Computed values

| crystal | space group | functional | ΔH_f [eV atom⁻¹] | measured |
|---|---|---|---|---|
| monazite LaPO4 | - | r2SCAN+rVV10 | -3.35 | formation enthalpy -1994 kJ/mol (powder, 298 K, oxide melt solution calorimetry) |
| NaZn(SO4)F | C2/c | r2SCAN+U | -2.03 | - |
| orthorhombic SrNbO3 | - | r2SCAN+rVV10 | -3.16 | - |
| cubic CuIn5Se4S4 | F-43m, #216 | r²SCAN | -0.68 | - |